Calculated properties

Within HSE06, ytterbium-doped Hf0.5Zr0.5O2 in the polar Pca2_1 phase, Yb on 6.25% of cation sites with compensating V_O on 1.56% of O sites (zero external stress, random alloy modelled by one Hf15Zr15Yb2O63 SQS) (remark: not checked against measurements) is found to have an a of 5.264 Å, a unit-cell edge b of 5.059 Å and a lattice constant c of 5.097 Å.

Within r2SCAN+rVV10, the 180° domain wall on (010) in polar orthorhombic (Pca21) Hf0.929Ti0.071O2 (with the tetragonal pattern reversed and the polar layers in register, which is locally Pbca, one random arrangement of 168 sites) is found to have an a-axis lattice parameter (single domain) of 5.221 Å, a lattice constant b (of a single domain) of 4.996 Å and a single-domain lattice parameter c of 5.027 Å.

layered hexagonal (held flat) Zn0.67Mg0.33O with uncompensated vacancies on 2.08% of the O sites (zero external stress, random alloy modelled by one Zn32Mg16O47 SQS) was studied in LDA (remark: not checked against measurements), where its a equals 3.396 Å and its lattice constant c equals 4.299 Å.

polar orthorhombic (Pca21) HfO2 with Ti on 12.5% of the cation sites ((001) layer biaxially strained by 0%, one Hf28Ti4O64 quasirandom cell, no configurational averaging) was studied in PBEsol (remark: not checked against measurements), where its a equals 5.208 Å, its unit-cell edge b equals 4.977 Å and its lattice constant c equals 5.015 Å.

Within PBEsol, Li-Hf co-doped wurtzite GaN with 12.5% Li and 25% Hf on the cation sites (zero external stress, random alloy modelled by one Ga30Hf12Li6N48 SQS) (remark: not checked against measurements) is found to have an a of 3.319 Å and a lattice constant c of 5.115 Å.

Within PBEsol, In-doped wurtzite AlN with In on 8.33% of cation sites ((0001) layer biaxially strained by -2%, one Al44In4N48 quasirandom cell, no configurational averaging) (remark: not checked against measurements) is found to have an a of 3.083 Å and a lattice constant c of 5.107 Å.

zinc and titanium co-doped zinc blende AlN, 16.7 at.% Zn and 16.7 at.% Ti on the cation sublattice (zero external stress, random alloy modelled by one Al32Zn8Ti8N48 SQS) was studied in LDA (remark: not checked against measurements), where its a equals 4.402 Å.

bulk rutile RuO2 (unstressed) was studied in r2SCAN+rVV10 (remark: not checked against measurements), where its lattice constant a equals 4.474 Å and its lattice constant c equals 3.113 Å.

Within PBEsol, rutile TiO2 with 1 Zr for Ti in 8 formula units ((101) film clamped to the lattice of MoO2, space group P1, the ideal rutile cell's axes) (remark: not checked against measurements; for one orientation of the dopants) is found to have a lattice constant a of 4.644 Å, a cell parameter along the b axis of 4.846 Å, a lattice parameter c of 2.959 Å, a cell volume divided by the number of formula units of 33.27 Å^3 and a maximum deviation from 90° of the angles between lattice vectors of 1.8 °.

the polar o-phase of HfO2 (Pca2_1) with Si substituting 6.25% of the cations and 1.56% of the O sites left vacant without charge compensation (zero external stress, random alloy modelled by one Hf30Si2O63 SQS) was studied in HSE06 (remark: not checked against measurements), where its a equals 5.274 Å, its unit-cell edge b equals 4.997 Å and its lattice constant c equals 5.020 Å.

Al2CuMg [Cmcm] (axes a < c < b) was studied in r2SCAN, where its lattice constant a equals 3.980 Å, its unit-cell edge length b equals 9.226 Å and its lattice parameter c equals 7.068 Å. In the lab, it shows a = 4.012, b = 9.265, c = 7.124 Å (diffraction, on the paper's own axes).

B4 Al0.67Sc0.33N with 8.33% P occupancy of the anion site (zero external stress, random alloy modelled by one Al32Sc16P4N44 SQS) was studied in r2SCAN+rVV10 (remark: not checked against measurements), where its a equals 3.317 Å and its lattice constant c equals 5.093 Å.

Within r2SCAN+rVV10, Ca/Ge co-substituted GaN in the layered hexagonal phase, kept flat, with cation-site fractions of 8.33% and 8.33%, respectively (zero external stress, random alloy modelled by one Ga40Ca4Ge4N48 SQS) (remark: not checked against measurements) is found to have an a of 3.371 Å and a lattice constant c of 4.617 Å.

perovskite-structured SrZrO3 ((001) epilayer with -2% biaxial strain, sp. gr. P21/m, pseudocubic a ≤ b) was studied in r2SCAN+rVV10 (remark: not checked against measurements), where its lattice constant a equals 4.018 Å, its cell parameter along the b axis equals 4.018 Å, its lattice parameter c equals 4.165 Å, its cell volume divided by the number of formula units equals 67.25 Å^3, its mean metal–anion–metal bridging angle between octahedra equals 154.8 ° and its maximum deviation from 90° of the angles between lattice vectors equals 0.2 °.

polar orthorhombic (Pca21) HfO2 with La on 6.25% of the cation sites and Nb on 6.25% of the cation sites (stress-free, one quasi-random Hf28La2Nb2O64 cell) was studied in r2SCAN (remark: not checked against measurements), where its a equals 5.276 Å, its unit-cell edge b equals 5.070 Å and its lattice constant c equals 5.097 Å.

Within PBEsol, a rutile (101) TiO2/HfO2 SL (2/1 cation-layer period, stress-free, P21/c symmetry, axes of the parent rutile cell) (remark: not checked against measurements; the rutile cell can't hold a distortion that may lower it) is found to have a lattice constant a of 4.666 Å, a cell parameter along the b axis of 4.679 Å, a lattice parameter c of 3.036 Å, a cell volume divided by the number of formula units of 33.14 Å^3 and a maximum deviation from 90° of the angles between lattice vectors of 0.3 °.

Sc-doped wurtzite AlN with Sc on 8.33% of cation sites (zero external stress, random alloy modelled by one Al44Sc4N48 SQS) was studied in PBEsol, where its a equals 3.150 Å and its lattice constant c equals 4.993 Å.

Within r2SCAN+rVV10, lutetium-doped Hf0.5Zr0.5O2 in the polar Pca2_1 phase, Lu on 6.25% of cation sites with compensating V_O on 1.56% of O sites ((111) layer biaxially strained by 0%, one Hf15Zr15Lu2O63 quasirandom cell, no configurational averaging) (remark: not checked against measurements) is found to have an a of 5.250 Å, a unit-cell edge b of 5.052 Å and a lattice constant c of 5.093 Å.

Within r2SCAN, O-doped wurtzite AlN with O on 6.25% of anion sites and charge-compensating vacancies on 2.08% of cation sites (+1% biaxially strained (0001) film, modeled with a cell of Al47N45O3) (remark: not checked against measurements) is found to have an a of 3.139 Å and a lattice constant c of 4.940 Å.

neodymium-doped ZrO2 in the polar Pca2_1 phase, Nd on 6.25% of cation sites with compensating V_O on 1.56% of O sites ((001) layer biaxially strained by +2%, one Zr30Nd2O63 quasirandom cell, no configurational averaging) was studied in r2SCAN+rVV10 (remark: not checked against measurements), where its a equals 5.401 Å, its unit-cell edge b equals 5.185 Å and its lattice constant c equals 5.062 Å.

Ca-Si co-doped wurtzite AlN with 8.33% Ca and 8.33% Si on the cation sites (zero external stress, random alloy modelled by one Al40Ca4Si4N48 SQS) was studied in HSE06 (remark: not checked against measurements), where its a equals 3.142 Å and its lattice constant c equals 5.030 Å.

Within PBEsol, hexagonal Al0.67Sc0.33N (layered, basal planes fixed flat) with 6.25% Zn cation-site occupancy and a compensating N-site vacancy fraction of 2.08% (zero external stress, random alloy modelled by one Al29Sc16Zn3N47 SQS) (remark: not checked against measurements) is found to have an a of 3.450 Å and a lattice constant c of 4.274 Å.

Within LDA, polar orthorhombic (Pca21) HfO2 with Ce on 6.25% of the cation sites ((001) layer biaxially strained by -3%, one Hf30Ce2O64 quasirandom cell, no configurational averaging) (remark: not checked against measurements) is found to have an a of 5.044 Å, a unit-cell edge b of 4.856 Å and a lattice constant c of 5.142 Å.

wurtzite ZnO doped with 50% Mg on the cation sites, with the dopants aligned in continuous columns along the c axis (supercell of Zn24Mg24O48, σij = 0 for all components) was studied in HSE06 (remark: not checked against measurements), where its a equals 3.260 Å and its lattice constant c equals 5.159 Å.

layered hexagonal (held flat) Al0.75Sc0.25N with Ge on 6.25% of the cation sites and compensating vacancies on 2.08% of the cation sites (stress-free, one quasi-random Al32Sc12Ge3N48 cell) was studied in r2SCAN (remark: not checked against measurements), where its a equals 3.398 Å and its lattice constant c equals 4.284 Å.

Within r2SCAN+rVV10, Ti-doped zinc-blende Al0.67Sc0.33N (12.5% of cation sites) with 4.17% compensating cation vacancies (zero external stress, random alloy modelled by one Al24Sc16Ti6N48 SQS) (remark: not checked against measurements) is found to have an a of 4.574 Å.

Within r2SCAN, yttrium-doped ZrO2 in the polar Pca2_1 phase, Y on 12.5% of cation sites with compensating V_O on 3.12% of O sites (zero external stress, random alloy modelled by one Zr28Y4O62 SQS) (remark: a more distorted form of the stress-free polar phase is lower) is found to have an a of 5.298 Å, a unit-cell edge b of 5.112 Å and a lattice constant c of 5.166 Å.

rutile TiO2 with 1 Ti replaced by Sn in a supercell of 16 formula units (stress-free, space group Cm, the ideal rutile cell's axes a ≤ b) was studied in PBEsol (remark: not checked against measurements), where its lattice constant a equals 4.606 Å, its cell parameter along the b axis equals 4.607 Å, its lattice parameter c equals 2.957 Å, its cell volume divided by the number of formula units equals 31.37 Å^3 and its maximum deviation from 90° of the angles between lattice vectors equals 0.1 °.

a (001) superlattice of perovskite SrTiO3 and BaTiO3 (2 and 2 cation planes in turn, stress-free, space group Cm, pseudocubic axes a ≤ b) was studied in LDA (remark: not checked against measurements; its symmetry isn't settled), where its lattice constant a equals 3.902 Å, its cell parameter along the b axis equals 3.902 Å, its lattice parameter c equals 3.903 Å, its cell volume divided by the number of formula units equals 59.41 Å^3 and its mean metal–anion–metal bridging angle between octahedra equals 175.6 °.

polar orthorhombic (Pca21) HfO2 with Sr on 6.25% of the cation sites and compensating vacancies on 3.12% of the O sites (stress-free, one quasi-random Hf30Sr2O62 cell) was studied in r2SCAN+rVV10 (remark: not checked against measurements), where its a equals 5.258 Å, its unit-cell edge b equals 5.021 Å and its lattice constant c equals 5.094 Å.

Within LDA, Ca/Hf co-substituted AlN in the layered hexagonal phase, kept flat, with cation-site fractions of 25% and 25%, respectively (zero external stress, random alloy modelled by one Al24Ca12Hf12N48 SQS) (remark: not checked against measurements) is found to have an a of 3.553 Å and a lattice constant c of 4.420 Å.

Within HSE06, wurtzite-type Zn0.67Mg0.33O containing Y at 12.5% of cation sites and charge-balancing cation vacancies at 6.25% of cation sites (zero external stress, random alloy modelled by one Zn23Mg16Y6O48 SQS) (remark: not checked against measurements) is found to have an a of 3.356 Å and a lattice constant c of 5.023 Å.